Simulation summary

ZnFeSn₂O₆ (zinc iron tin oxide) in No. 1 by r2SCAN+U => bulk modulus K 161 GPa
Föppl-structure dilithium peroxide by r2SCAN+U+rVV10 => bulk modulus K 84 GPa [lab value: bulk modulus = 94.77 GPa (powder, synchrotron XRD in a diamond anvil cell to 57 GPa)]